Calculated properties

Calculations on TiFeCoIn [F-43m] with DFT-r2SCAN yield a cell volume per atom of 13.6 Å^3/atom.
Calculations on Ca6HfSe7S [I4mm] with MACE-MPA-0 (machine-learned potential) yield a cell volume per atom of 27.4 Å^3/atom.
Calculations on AuAg4In [Pm] with PET-OMat-S (machine-learned potential) yield a cell volume per atom of 18.7 Å^3/atom.
With DFT-r2SCAN, we obtain for kesterite Cu2ZnGeTe4 ((001) biaxial strain, ε = -1%) a cell volume per atom of 26.9 Å^3/atom.
With MACE-MPA-0 (machine-learned potential), we obtain for ordered CdSe0.6Te0.4 [R3m] (uniaxial [0001] strain of +0.75%) a cell volume per atom of 32.9 Å^3/atom.
With DFT-HSE06, we obtain for CaB2O4 (calcium metaborate) [Cccm] a cell volume per atom of 9.7 Å^3/atom. In experiments on CaB2O4 (Pccn), the volume is 10.35 Å³/atom (diffraction).
Calculations on PdSnS3 [C2/m] with rVV10 yield a cell volume per atom of 24.0 Å^3/atom.
With DFT-PBEsol, we obtain for CsBaP [P4/nmm] a cell volume per atom of 40.6 Å^3/atom.